First-principles data

Task: estimate the vdW-DF3-opt2 result for alpha-VIr (space group Cmmm).
Answer: net moment 0.00 μB per atom

Q: What does HSEsol give for cubic Mg₂Sn?
A: The calculated band gap is 0.24 eV.
In the lab, it shows a band gap of 0.35 eV (antifluorite).

Q: What does LDA give for Ce₇Ni₃ (space group P6₃mc) (remark: it relaxed far from the starting structure)?
A: The net moment is 0.00 μB per atom.

Q: What does BLYP give for B2 TiOs (space group Pm3̄m)?
A: The energy of formation is -0.76 eV per atom.

Q: What does revPBE+D3 give for β-GaS?
A: The longitudinal speed of sound is 4.34 km/s, the transverse speed of sound is 2.53 km/s and the Debye temperature is 291 K.
Experimentally, it has a Debye temperature of 215 K (hexagonal).

Task: estimate the r²SCAN result for Cu3PS4 (space group Pmn21).
Answer: cohesive energy 3.73 eV per atom

Q: What does B3LYP give for ε-FeSi (space group P213)?
A: The bulk modulus is 136 GPa.
Experiment gives it a bulk modulus of 176 GPa (B20, single crystal, single-crystal X-ray diffraction).

Task: estimate the HSE06+D3 result for NdVO4 (space group I41/amd).
Answer: energy of formation -3.09 eV per atom

Q: What does BLYP give for monoclinic GaTe (space group C2/m) (remark: it relaxed far from the starting structure; the highest of several in any direction)?
A: The LO phonon at Γ is 245 cm⁻¹.

Task: estimate the r2SCAN0 result for ferroelectric NaNO₂.
Answer: calculated band gap 5.55 eV
Measurements on it find an optical gap of 3.22 eV (77 K, optical absorption onset).

Q: What does B3LYP give for theta-Fe₄Al₁₃ (space group C2/m)?
A: The lattice constant a is 15.405 Å, the lattice constant b is 8.168 Å, the lattice constant c is 12.495 Å and the cell angle β is 108.08 degrees.
Measurements on it find a = 15.495, b = 8.084, c = 12.491 Å (monoclinic, powder XRD, on the paper's own axes).

Q: What does r2SCAN0 give for Ni₃P (space group I4̄)?
A: The volume is 10.6 Å³ per atom.
Measurements on Ni3P (I-4) find a volume of 10.98 Å³/atom (diffraction).

Task: estimate the PBEsol result for RbClO₃ (space group R3m) (remark: without LO-TO splitting).
Answer: top optical phonon 927 cm⁻¹

Q: What does revPBE+D3 give for Ba₂GdInSe₅ (space group Cmc2₁)?
A: The energy of formation is -1.68 eV per atom.

Q: What does r2SCANh give for Sr₂CuO₂Br₂ (space group I4/mmm)?
A: The volume is 20.2 Å³ per atom.
When it is measured, the volume is 19.50 Å³/atom (diffraction).

Q: What does PBE0 give for spinel Co₃O₄?
A: The isotropic shear modulus is 97.8 GPa, the isotropic Young's modulus is 258 GPa, the isotropic Poisson's ratio is 0.317, the elastic constant C11 is 328 GPa, the elastic constant C12 is 188 GPa and the elastic constant C13 is 188 GPa.
As measured, it has a shear modulus of 83.7 GPa (polycrystal, 295 K, resonant ultrasound spectroscopy), a Young's modulus of 219 GPa (polycrystal, 295 K, resonant ultrasound spectroscopy) and a Poisson's ratio of 0.308 (polycrystal, 295 K, resonant ultrasound spectroscopy).

Task: estimate the LDA result for GdPd (space group Cmcm).
Answer: spin moment of Gd 6.94 μB

Task: estimate the r2SCAN+D3 result for Gd(NO3)(OH)2 (space group P21).
Answer: energy of formation -1.64 eV per atom

Task: estimate the PBE result for EuPO₄ (space group P2₁/c).
Answer: elastic constant C33 135 GPa, elastic constant C44 45.0 GPa and elastic constant C66 43.7 GPa

Task: estimate the B3LYP result for Cs₃Cu₂I₅ (space group Pnma) (r2SCAN+rVV10 optimized structure).
Answer: calculated least direct gap 4.20 eV
Measurements on it find a band gap of 3.8 eV (single crystal).

Q: What does revPBE+D3 give for CrSi (space group P213)?
A: The lattice constant a is 4.513 Å.
Measurements on it find a = 4.629 Å (B20 (FeSi type), X-ray diffraction).

Task: estimate the vdW-DF-cx result for eta-carbide-type Ti₄Ni₂O.
Answer: net moment 0.05 μB per atom

Task: estimate the PBE0 result for YNi₂B₂C (space group I4/mmm).
Answer: volume 10.6 Å³ per atom

Task: estimate the r2SCAN+D4 result for Rh2TiSn (space group I4/mmm).
Answer: volume 15.4 Å³ per atom

Task: estimate the SCAN result for Na₂Ti₆O₁₃ (space group C2/m).
Answer: volume 12.1 Å³ per atom
Experimentally, it has a volume of 12.20 Å³/atom (diffraction).

Q: What does LDA give for GdMnO3 (space group Pnma)?
A: The energy of formation is -2.88 eV per atom.

Q: What does r2SCANh give for jadarite (NaLiHSiB₃O₈)?
A: The bulk modulus is 58 GPa.

Task: estimate the BLYP result for cubic Laves phase HfCo₂.
Answer: lattice constant a 6.964 Å
In experiments on it, a = 6.898 Å (diffraction).

Q: What does SCAN give for Laves phase CsBi2 (space group Fd-3m)?
A: The energy of formation is -0.40 eV per atom.

Task: estimate the r2SCAN0 result for chalcopyrite CdGeAs₂.
Answer: volume 24.8 Å³ per atom

Q: What does LC-ωPBE give for Mg3Sb2 (space group P-3m1) (on the r2SCAN+rVV10 structure)?
A: The calculated least direct gap is 5.83 eV.

Task: estimate the PBE0 result for xenotime TmPO₄ (remark: 4f levels left out).
Answer: calculated least direct gap 8.88 eV